DFT results

Crystal, Symmetry, Case, Theory, Remark, Result, observed
xenon, P63/mmc, at 3 GPa, HSE06+D3, -, lowest zone-center optical phonon frequency (negative if imaginary) 34.41 1/cm, -
TiCo5S6, P-31m, -, HSE06, doubtful: the cell and its end members may not have kept one structure, ΔE_mix vs. P63/mmc TiS and P63/mmc CoS 69.78 meV atom⁻¹, -
SrCu2Al3, P6/mmm, -, SevenNet-l3i5 (machine-learned potential), -, stiffness matrix element C44 33.99 GPa; Poisson's ratio νH in the Hill approximation 0.323; longitudinal sound speed in the polycrystalline material 4.999 km/s; vt (polycrystal) 2.559 km/s; Debye temperature from elastic constants 323.6 K, -
PbMg4S3Se2, C2/m, -, r²SCAN, -, static k value 27.7, -
YHfRuIr, I4/mmm, -, WC, -, DOS within ~0.4 eV of EF 0.417 states/eV per atom, -
AgGaSiSe4, I-4, -, PBEsol, without LO-TO splitting, maximum zone-center phonon frequency (no LO-TO splitting) 409 1/cm, -
Sr2LuPO6, Fm-3m, input structure in space group C2/m, TPSS, -, computed lowest direct bandgap 5.083 eV, -
Lu2HfN3, P-3m1, -, PET-OMat-S (machine-learned potential), -, lowest zone-center optical phonon frequency (negative if imaginary) 99.86 1/cm, -
LiF2H, P63/mmc, -, PBEsol, doubtful: two programs disagree under PBEsol, static k value 7.3, -
wurtzite cadmium selenide, -, "(10-10)-plane biaxial strain: +2%, cell clamped out of plane", PBEsol, without LO-TO splitting, maximum zone-center phonon frequency (no LO-TO splitting) 171 1/cm, -
VCr2, Fd-3m, -, HISS, without LO-TO splitting, maximum zone-center phonon frequency (no LO-TO splitting) 478 1/cm, -
ZrNi2Al, P63/mmc, -, r²SCAN, -, 300 K lattice-scattering resistivity in the basal plane 21.41 μΩ-cm; 300 K lattice-scattering resistivity along c 29.05 μΩ-cm; λep 0.440; electron mean free path (EMFP) at 300 K 4.964 nm, -
Sr2IrRuFe2Si4, C222, -, PBEsol, -, lowest zone-center optical phonon frequency (negative if imaginary) 113.9 1/cm, -
Sr2TaNbO7, Cm, under biaxial strain of -3% in the (001) plane, SevenNet-l3i5 (machine-learned potential), -, V/N 18.0 Å³ per atom, -
MgCdZn5Te7, R3m, -, MACE-MPA-0 (machine-learned potential), -, E_f -0.54 eV per atom, -
CdB2PbO6, R-3, under biaxial strain of -1.2% in the (10-10) plane, PBEsol, without LO-TO splitting, maximum zone-center phonon frequency (no LO-TO splitting) 1221 1/cm, -
ordered Ta1.5Nb1.5Ir, Pmm2, -, PBEsol, -, DOS within ~0.2 eV of EF 0.570 states/eV per atom; VRH shear modulus G 120.3 GPa; Young's modulus (Voigt–Reuss–Hill average) 311.2 GPa; Poisson's ratio νH in the Hill approximation 0.293; longitudinal sound speed in the polycrystalline material 5.240 km/s; vt (polycrystal) 2.834 km/s, -
HfSeH2, R3m, -, HISS, -, computed lowest direct bandgap 1.739 eV, -
Au2SnSb, R-3m, -, r²SCAN, -, E_f -0.05 eV per atom, -
Ag3Pd5Ni2, Pm, -, EAM (force field), -, vt (polycrystal) 1.961 km/s; Debye temperature from elastic constants 268.4 K, -
Heusler TiCo2Al, Fm-3m, -, rVV10, -, lowest zone-center optical phonon frequency (negative if imaginary) 225.6 1/cm, -
ordered Ba0.5Sr0.5In0.75Ga0.25Al, I4mm, -, r²SCAN, -, computed E_gap 0.00 eV, -
Zr3Te, Pm-3m, -, LDA, -, V/N 20.7 Å³ per atom, -
CSi9, I-4, -, PET-OMAD-S (machine-learned potential), without LO-TO splitting, maximum zone-center phonon frequency (no LO-TO splitting) 684 1/cm, -
CuNiSn, P4/nmm, -, r²SCAN, -, bulk resistivity at room temperature 8.9 μΩ-cm, -
Sr2MgAlIn2, Cm, -, r²SCAN, -, E_f -0.43 eV per atom, -
Mg4Nb2Pd3Au3, I4/mmm, -, PBEsol, -, vt (polycrystal) 2.211 km/s; Debye temperature from elastic constants 291.2 K, -
ordered BaLuAgSe0.5S2.5, Cm, -, PBEsol, -, V/N 23.5 Å³ per atom, -
Hf3STe3Se2, P1, -, HSE06+D3(BJ), doubtful, computed lowest direct bandgap 1.454 eV, -
3R-molybdenum diselenide, -, -, HSE06+D3(BJ), -, computed E_gap 1.40 eV, "MoSe2 (3-layer polytype, R3m): optical gap 1.51 eV (nanostructure, 2 layers, photoluminescence)"
PdTeSe, P21/c, -, LDA, doubtful: this method may have relaxed the cell to another structure than the given one, DOS within ~0.4 eV of EF 0.544 states/eV per atom, -
titanium arsenide, P63/mmc, at 7.5 GPa, PBEsol, -, 300 K lattice-scattering resistivity in the basal plane 25.71 μΩ-cm; 300 K lattice-scattering resistivity along c 29.30 μΩ-cm; λep 0.155; electron mean free path (EMFP) at 300 K 9.595 nm, -